Computed values

We ran vdW-DF3-opt2 on chalcopyrite CuInS₂ and found that its unit-cell parameter a is 5.534 Å and its c-axis length is 11.156 Å. In experiments on it, a = 5.523, c = 11.12 Å. We ran revTPSS on rock salt TmAs in Fm-3m and found that its unit-cell parameter a is 5.688 Å. In the lab, it shows a = 5.711 Å (NaCl type). We ran MS2 on C-type Lu₂O₃ and found that its unit-cell parameter a is 10.355 Å. Measurements on Lu2O3 (Ia-3) find a = 10.391 Å (X-ray powder diffraction). We ran DFT (r2SCAN) on dioptase (CuSiO₃·H₂O) and found that its unit-cell parameter a is 14.574 Å and its c-axis length is 7.747 Å. In experiments on it, a = 14.61, c = 7.8 Å (dioptase (phenacite type), 298 K, X-ray diffraction). When KTP-type RbTiO(AsO₄) is calculated with DFT (LDA), the unit-cell parameter a is 13.080 Å, the lattice constant b is 6.586 Å and the c-axis length is 10.656 Å. In experiments on it, a = 13.261, b = 6.679, c = 10.769 Å (295 K, diffraction, on the paper's own axes). When KIn(TeO3)2 in Pnma is calculated with DFT (r2SCAN), the unit-cell parameter a is 13.387 Å, the lattice constant b is 5.852 Å and the c-axis length is 8.313 Å. In experiments on it, a = 13.304, b = 5.834, c = 8.251 Å (298 K, diffraction, on the paper's own axes). We ran DFT (r2SCAN) on monoclinic Ag₃VO₄ in C2/c and found that its unit-cell parameter a is 10.086 Å, its c-axis length is 10.208 Å and its unit-cell angle β is 115.71 degrees. When it is measured, a = 10.188, b = 4.975, c = 10.201 Å (single crystal, 153 K, single-crystal X-ray diffraction, on the paper's own axes). We ran PBE0 on cubic Fe₂GeO₄ in Fd-3m and found that its unit-cell parameter a is 8.420 Å. Experimentally, Fe2GeO4 (Fd-3m) has a = 8.411 Å (spinel). We ran HSE06+D3 on ScNi2 in Fd-3m and found that its unit-cell parameter a is 6.757 Å. In experiments on it, a = 6.906 Å (diffraction). We ran DFT-PBE on orthorhombic CsNbB₂O₆ in Pmn2₁ and found that its unit-cell parameter a is 7.626 Å, its lattice constant b is 4.083 Å and its c-axis length is 9.866 Å. Experiment gives it a = 7.527, b = 3.988, c = 9.717 Å (diffraction, on the paper's own axes). When orthorhombic CsGdZnTe₃ in Cmcm is calculated with optB88-vdW, the unit-cell parameter a is 4.448 Å, the lattice constant b is 16.720 Å and the c-axis length is 11.778 Å. Measurements on CsGdZnTe3 (Cmcm) find a = 4.416, b = 16.715, c = 11.699 Å (153 K, diffraction, on the paper's own axes). When tetragonal Ta₅Ge₃ in I4/mcm is calculated with DFT-PBE, the unit-cell parameter a is 6.667 Å and the c-axis length is 12.101 Å. As measured, it has a = 6.6, c = 12.01 Å (α, tetragonal). We ran r²SCAN0 on trirutile-type MgTa₂O₆ and found that its unit-cell parameter a is 4.696 Å and its c-axis length is 9.156 Å. In experiments on it, a = 4.714, c = 9.204 Å (300 K, powder X-ray diffraction). When Nb3Au in Pm-3n is calculated with optB88-vdW, the unit-cell parameter a is 5.233 Å. Experimentally, Nb3Au (Pm-3n) has a = 5.202 Å (A15). We ran rev-vdW-DF2 on tetragonal URu₂Si₂ in I4/mmm and found that its unit-cell parameter a is 4.136 Å and its c-axis length is 9.516 Å. Experiment gives it a = 4.128, c = 9.592 Å (ThCr2Si2 type, 294 K). We ran DFT-PBEsol on monoclinic H₄B₂O₄ in P2₁/c and found that its unit-cell parameter a is 7.851 Å, its lattice constant b is 7.525 Å, its c-axis length is 7.627 Å and its unit-cell angle β is 121.84 degrees. We ran hybrid DFT (HSE06) on CdI2-type VCl₂ and found that its unit-cell parameter a is 3.605 Å and its c-axis length is 6.760 Å. Experimentally, VCl2 (P-3m1) has a = 3.601, c = 5.835 Å (CdI2 type). We ran r²SCANh on tetragonal KN₃ and found that its unit-cell parameter a is 6.092 Å and its c-axis length is 7.012 Å. In experiments on it, a = 6.09, c = 7.056 Å (tetragonal, 298 K). We ran DFT-PBE on monoclinic Ca₄GdO(BO₃)₃ in Cm and found that its unit-cell parameter a is 8.141 Å, its lattice constant b is 16.159 Å, its c-axis length is 3.580 Å and its unit-cell angle β is 101.30 degrees. As measured, it has a = 8.105, b = 16.032, c = 3.56 Å (295 K, powder XRD, on the paper's own axes). We ran r²SCANh on orthorhombic AlOCl in Pmmn and found that its unit-cell parameter a is 3.142 Å, its lattice constant b is 3.611 Å and its c-axis length is 8.091 Å. Experimentally, AlOCl (Pmmn) has a = 3.61, b = 3.62, c = 7.67 Å (diffraction, on the paper's own axes). When tetragonal CsPb₂Br₅ is calculated with rVV10, the unit-cell parameter a is 8.573 Å and the c-axis length is 14.849 Å. In experiments on CsPb2Br5 (I4/mcm), a = 8.476, c = 15.197 Å (powder XRD). We ran optB86b-vdW on monoclinic TlAsS₂ in P2₁/c and found that its unit-cell parameter a is 6.100 Å, its lattice constant b is 11.386 Å, its c-axis length is 12.312 Å and its unit-cell angle β is 104.64 degrees. We ran B3LYP on foordite SnNb₂O₆ and found that its unit-cell parameter a is 17.361 Å, its lattice constant b is 4.923 Å, its c-axis length is 5.678 Å and its unit-cell angle β is 92.09 degrees. Experimentally, SnNb2O6 (C2/c) has a = 17.12 Å (film, 20 nm, X-ray diffraction, on the paper's own axes). We ran rev-vdW-DF2 on PbCl2-type ThS₂ and found that its unit-cell parameter a is 7.256 Å, its lattice constant b is 4.261 Å and its c-axis length is 8.630 Å. In the lab, it shows a = 7.263, b = 4.267, c = 8.617 Å (diffraction, on the paper's own axes). We ran vdW-DF-cx on monoclinic KYbSiS₄ in P2₁ and found that its unit-cell parameter a is 6.368 Å, its lattice constant b is 6.398 Å, its c-axis length is 8.600 Å and its unit-cell angle β is 108.39 degrees. Experiment gives it a = 6.316, b = 6.557, c = 8.571 Å (single crystal, 298 K, single-crystal X-ray diffraction, on the paper's own axes). We ran vdW-DF-cx on hexagonal ReB₂ and found that its unit-cell parameter a is 2.900 Å and its c-axis length is 7.487 Å. Measurements on ReB2 (P63/mmc) find a = 2.9, c = 7.478 Å (hexagonal, powder). When β-Na2S2 in P63/mmc is calculated with r²SCAN-L, the unit-cell parameter a is 4.430 Å and the c-axis length is 10.175 Å. In the lab, it shows a = 4.494, c = 10.228 Å (X-ray rotation and powder photographs). When defect chalcopyrite CdGa₂S₄ is calculated with r²SCAN+rVV10, the unit-cell parameter a is 5.556 Å and the c-axis length is 10.144 Å. In the lab, CdGa2S4 (I-4) shows a = 5.577, c = 10.08 Å (thiogallate). We ran HSEsol on cubic CeOs₄P₁₂ in Im-3 and found that its unit-cell parameter a is 8.009 Å. As measured, CeOs4P12 (Im-3) has a = 8.063 Å (filled skutterudite, LaFe4P12 type). When tetragonal Mn2B in I4/mcm is calculated with r²SCANh, the unit-cell parameter a is 5.155 Å and the c-axis length is 4.296 Å. Experiment gives it a = 5.15, c = 4.21 Å (CuAl2 type (C16)). When Zr2SnC MAX phase in P63/mmc is calculated with HSEsol, the unit-cell parameter a is 3.325 Å and the c-axis length is 14.610 Å. Measurements on it find a = 3.358 Å (powder). When monoclinic KClO₃ is calculated with BLYP, the unit-cell parameter a is 4.748 Å, the lattice constant b is 5.860 Å, the c-axis length is 7.620 Å and the unit-cell angle β is 111.02 degrees. In the lab, it shows a = 4.657, b = 5.591, c = 7.099 Å (single crystal, single-crystal X-ray diffraction, on the paper's own axes).